Simulation summary

beta-Ga2Se3 [Cc], (010) surface, 17.5 Å film | DFT-LDA | CBM depth below vacuum: 4.30 eV
(100) rutile GeO2 surface, 8.9 Å thick film | PBE+D3 | CBM depth below vacuum: 6.16 eV
SnO2 [P3121], (0001) surface, 8.3 Å film | DFT (PBEsol) | CBM depth below vacuum: 5.61 eV; vs lab value: SnO2 (P42/mnm): electron affinity 4.45 eV
(110) zinc-blende GaN surface [F-43m, No. 216], 11.1 Å thick film | DFT (PBEsol) | CBM depth below vacuum: 4.25 eV; vs lab value: GaN (wurtzite, P63mc): electron affinity 4.1 eV (298 K)
(100) In2 S1 Te1 surface [Pmn2_1, No. 31], 8.4 Å thick film | PBE0@PBE | CBM depth below vacuum: 3.97 eV
(110) Cd3 S2 Se1 surface [Cmc2_1, No. 36], 12.6 Å thick film | DFT (PBEsol) | CBM depth below vacuum: 4.45 eV
(11-20) Mg1 S2 Zn1 surface [R3m, No. 160], 3.9 Å thick film | DFT (PBEsol) | CBM depth below vacuum: 3.25 eV
Hf2 Se6 Zr1 [P-31m, No. 162], ultrathin sheet, 2-layer stack | r2SCAN+D3(BJ)-ATM | CBM depth below vacuum: 5.06 eV
(100) Al2 As1 In1 Sb2 surface [I-4m2, No. 119], 4.3 Å thick film | DFT-LDA | CBM depth below vacuum: 4.12 eV
O3 Pb1 Se1 [P2_1/m, No. 11], ultrathin sheet, 1 monolayer | DFT-LDA | CBM depth below vacuum: 2.44 eV
S1 Se1 Zr1 [P3m1, No. 156], ultrathin sheet, 5-layer stack | r2SCAN meta-GGA (remark: doubtful) | CBM depth below vacuum: 5.15 eV
Mo1 S2, ultrathin sheet | HSE06 hybrid DFT | CBM depth below vacuum: 3.92 eV
(110) Al2 As1 P1 surface [Pmn2_1, No. 31], 13.6 Å thick film | r2SCAN meta-GGA | CBM depth below vacuum: 3.79 eV
(100) C1 Cs1 N1 S1 surface [Pnma, No. 62], 12.3 Å thick film | r2SCAN+D3(BJ)-ATM | CBM depth below vacuum: 0.90 eV
CdI2-type HfSe2, ultrathin sheet, 3-layer stack | rev-vdW-DF2 | CBM depth below vacuum: 5.27 eV
O1 Sn1 [Pmn2_1, No. 31], ultrathin sheet, 1 monolayer | PBE+D3(BJ) | CBM depth below vacuum: 2.83 eV; vs lab value: O1 Sn1 (P4/nmm): electron affinity 3.8 eV (printed film about 4 nm thick, UPS)
Sc2In2AlN5 [Imm2], (010) surface, 9.1 Å film | DFT (PBE) | CBM depth below vacuum: 2.83 eV
(010) Bi1 Br1 Cd1 O2 surface [P2_1/m, No. 11], 6.3 Å thick film | HSE06 hybrid DFT | CBM depth below vacuum: 2.60 eV
(110) zinc-blende ZnS surface [F-43m, No. 216], 11.4 Å thick film | DFT (PBEsol) | CBM depth below vacuum: 3.68 eV; vs lab value: electron affinity 3.8 eV ((110) face, photoemission ionisation energy minus band gap)
Ge2 S5 Sc2 [P-3m1, No. 164], ultrathin sheet, 2-layer stack | rev-vdW-DF2 | CBM depth below vacuum: 5.20 eV
(11-20) Ge1 Pt2 Si1 Ti2 surface [R3m, No. 160], 8.3 Å thick film | AM05 | CBM depth below vacuum: 3.76 eV
(010) Al3 As1 P1 Sb1 surface [Cm, No. 8], 8.2 Å thick film | revPBE | CBM depth below vacuum: 4.02 eV
(11-20) Pb1 S1 Sn1 Te1 surface [R3m, No. 160], 8.6 Å thick film | HSE06 hybrid DFT | CBM depth below vacuum: 3.47 eV
(110) fcc LaH3 surface, 7.8 Å thick film | r2SCAN meta-GGA | CBM depth below vacuum: 1.64 eV
zinc-blende SiGe [F-43m], (110) surface, 7.8 Å film, hydrogen-capped | DFT (PBE) | CBM depth below vacuum: 3.03 eV
Sb4 Se3 Te3 [Pm, No. 6], ultrathin sheet, 1 monolayer | r2SCAN meta-GGA (remark: doubtful) | CBM depth below vacuum: 4.57 eV
(001) Pb1 S4 W1 surface [I4_1/a, No. 88], 15.5 Å thick film | PBEsol0 | CBM depth below vacuum: 4.90 eV
(010) Al1 N4 Sc3 surface [C2/m, No. 12], 4.7 Å thick film | DFT (PBE) | CBM depth below vacuum: 3.16 eV
HgI2-type ZnCl2, ultrathin sheet, 3-layer stack | HSE06@PBE | CBM depth below vacuum: 3.32 eV
Bi1 Sb2 Sc1 Te6 [Cm, No. 8], ultrathin sheet, 1 monolayer | HSE06 hybrid DFT (remark: doubtful) | CBM depth below vacuum: 4.51 eV
ScAlO3 [R3c], (11-20) surface, 5.1 Å film | DFT (PBEsol) | CBM depth below vacuum: 2.57 eV
S3 Te1 W2 [Pmn2_1, No. 31], ultrathin sheet, 2-layer stack | r2SCAN+D3(BJ) (remark: doubtful) | CBM depth below vacuum: 5.24 eV